First-principles data

Calculations on ordered Si0.75Ge0.25 in No. 115 with PET-OMat-S (machine-learned potential) yield a V/N of 21 Å³/atom.
Calculations on ordered Sn0.375Si0.25Ge0.375 in No. 8 with PET-MAD-S 1.6 (machine-learned potential) yield a V/N of 27 Å³/atom.
With DFT (PBE), we obtain for PdNiGeSi in No. 31 a V/N of 14 Å³/atom.
Calculations on LaCu2Pt3 in No. 65 with DFT (PBEsol) yield a V/N of 17 Å³/atom.
Experiment gives AsI3 (R-3) a volume of 40.19 Å³/atom (diffraction). Calculations on AsI3 in No. 148 with r2SCAN+D3(BJ) yield a V/N of 38 Å³/atom.
With PET-OMAD-S+D3(BJ) (machine-learned potential), we obtain for InAl2GaSe6 in No. 8 a V/N of 23 Å³/atom.
Calculations on Co2NiAl in No. 139 with PET-OMat-S (machine-learned potential) yield a V/N of 11 Å³/atom.
With MACE-MPA-0+D3(BJ) (machine-learned potential), we obtain for Sn2SiGeO8 in No. 44 a V/N of 11 Å³/atom.
In the lab, Tl3AsSe3 (R3m) shows a volume of 28.50 Å³/atom (diffraction). With DFT (r2SCAN), we obtain for Tl3AsSe3 in R3m a V/N of 30 Å³/atom.
Experimentally, SiO2 (Cc) has a volume of 14.74 Å³/atom (diffraction). Calculations on SiO2 in No. 9 with DFT (PBE) yield a V/N of 16 Å³/atom.
In the lab, CaCd2P2 (P-3m1) shows a volume of 22.28 Å³/atom (diffraction). With PBE+D3(BJ), we obtain for CaCd2P2 in P-3m1 a V/N of 22 Å³/atom.
Calculations on Nb2WMo3S6Se6 in No. 189 with GFN1-xTB (tight binding) (remark: doubtful: it relaxed to a cell whose proportions differ from the given one's by over 8%) yield a V/N of 18 Å³/atom.